DFT results

compound, space group, case, method, remark, result, lab value
In₄Al₃P₆As, R3m, "neutral phosphorus on the indium site (P_In) (site 2 of 4), cell size N_atoms = 42", HSE12s, -, calculated largest spacing between adjacent energy levels near the Fermi level 0.567 eV; calculated occupied-unoccupied gap 0.567 eV, -
In₄Ga₄P₇As, Cm, -, HSE, -, calculated largest spacing between adjacent energy levels near the Fermi level 1.429 eV; calculated occupied-unoccupied gap 1.429 eV, -
InGaAl₃N₅, Cm, "germanium-on-aluminum substitution (Ge_Al) (site 2 of 3), substituted fraction x = 1/9", HSE, -, calculated largest spacing between adjacent energy levels near the Fermi level 2.702 eV; calculated occupied-unoccupied gap 0.000 eV, -
ilmenite-type zinc metatitanate, -, "palladium-on-zinc substitution (Pd_Zn), substituted fraction x = 1/8", LDA, doubtful, calculated largest spacing between adjacent energy levels near the Fermi level 0.939 eV, undoped ZnTiO3 (R-3): band gap 3.06 eV
"Pb₃O₄ (lead(II,IV) oxide)", P4₂/mbc, -, HSE, -, calculated largest spacing between adjacent energy levels near the Fermi level 2.094 eV; calculated occupied-unoccupied gap 2.094 eV, "band gap 2.1 eV (powder, optical)"
Ga₂AlPAs₂, P3m1, "neutral arsenic monovacancy (V_As) (site 3 of 4), cell size N_atoms = 48", HSE, -, calculated largest spacing between adjacent energy levels near the Fermi level 0.346 eV; calculated occupied-unoccupied gap 0.000 eV, -
CdS (cadmium sulphide), R3m, -, HSE, -, calculated largest spacing between adjacent energy levels near the Fermi level 2.162 eV; calculated occupied-unoccupied gap 2.162 eV, "CdS (wurtzite, P63mc): band gap 2.5 eV (bulk)"
orthorhombic zinc silicon nitride, -, "manganese-on-zinc substitution (Mn_Zn), substituted fraction x = 1/8", HSE, -, calculated largest spacing between adjacent energy levels near the Fermi level 4.006 eV; calculated occupied-unoccupied gap 4.006 eV; cell spin magnetic moment 5 Bohr magnetons; maximum site-projected spin moment 4.210 Bohr magnetons, -
Ba₂TiSnO₆, Fm3̄m, -, GW (G0W0 from r2SCAN), -, calculated largest spacing between adjacent energy levels near the Fermi level 4.884 eV; calculated occupied-unoccupied gap 4.884 eV, -
W₃MoS₃Se₅, Pm, "neutral native sulfur interstitial (Sᵢ), cell size N_atoms = 24", r2SCAN+D3(BJ), -, calculated largest spacing between adjacent energy levels near the Fermi level 0.772 eV; calculated occupied-unoccupied gap 0.772 eV, -
Mg₈C₈GeN₁₅, C2/m, far configuration, AM05, -, calculated largest spacing between adjacent energy levels near the Fermi level 1.871 eV; calculated occupied-unoccupied gap 0.079 eV, -
delta′-strontium metasilicate, -, -, MS1, -, calculated largest spacing between adjacent energy levels near the Fermi level 5.465 eV; calculated occupied-unoccupied gap 5.465 eV, -
Cu₂CdSnS₂Se₂, C2, "lead-on-tin substitution (Pb_Sn), substituted fraction x = 1/4", GGA-PBEsol, -, calculated largest spacing between adjacent energy levels near the Fermi level 0.443 eV; calculated occupied-unoccupied gap 0.000 eV, -
SnSi₃, P4̄m2, "neutral silicon monovacancy (V_Si) (next to 2 Si and 2 Sn), cell size N_atoms = 32", HSE, -, calculated largest spacing between adjacent energy levels near the Fermi level 0.395 eV; calculated occupied-unoccupied gap 0.395 eV, -
Ba₃SnS₄, Pmm2, -, PBE0, -, calculated largest spacing between adjacent energy levels near the Fermi level 1.967 eV; calculated occupied-unoccupied gap 1.967 eV, -
In7GaSe6S2, P1, "neutral Se vacancy (site 3 of 6), 32-atom cell", HISS, -, calculated largest spacing between adjacent energy levels near the Fermi level 1.037 eV; calculated occupied-unoccupied gap 1.037 eV, -
Nb₃S₅, P1, "neutral sulfur monovacancy (V_S) (site 5 of 10), cell size N_atoms = 32", r2SCAN0, doubtful, calculated largest spacing between adjacent energy levels near the Fermi level 0.695 eV; calculated occupied-unoccupied gap 0.695 eV, -
Ba₂CuSi₂O₇, P4̄2₁m, "bismuth-on-silicon substitution (Bi_Si), substituted fraction x = 1/8", PBEsol+U+D3(BJ), -, calculated largest spacing between adjacent energy levels near the Fermi level 1.760 eV; calculated occupied-unoccupied gap 0.637 eV, -
BaHfS₃ (barium hafnium sulfide), R3̄c, -, r2SCAN+rVV10, -, calculated largest spacing between adjacent energy levels near the Fermi level 1.470 eV; calculated occupied-unoccupied gap 1.470 eV, -
KH₃O₂, P2₁/c, "neutral oxygen monovacancy (V_O) (6-fold site), cell size N_atoms = 24", r²SCAN, -, calculated largest spacing between adjacent energy levels near the Fermi level 5.262 eV; calculated occupied-unoccupied gap 5.262 eV, -
Sn2Ge2SSe7, P3m1, -, HSE03, -, calculated largest spacing between adjacent energy levels near the Fermi level 0.383 eV; calculated occupied-unoccupied gap 0.383 eV, -
SnHfSi₂O₇, C2, "germanium-on-silicon substitution (Ge_Si), 16.7% Ge-doped", HSE, -, calculated largest spacing between adjacent energy levels near the Fermi level 4.109 eV; calculated occupied-unoccupied gap 4.109 eV, -
RbKPb₂As₂, P3m1, -, r²SCAN, -, calculated largest spacing between adjacent energy levels near the Fermi level 0.557 eV; calculated occupied-unoccupied gap 0.557 eV, -
InSiTe₃, -, "neutral tellurium monovacancy (V_Te) in a sheet, cell size N_atoms = 30", LDA, -, calculated largest spacing between adjacent energy levels near the Fermi level 0.789 eV; calculated occupied-unoccupied gap 0.789 eV, -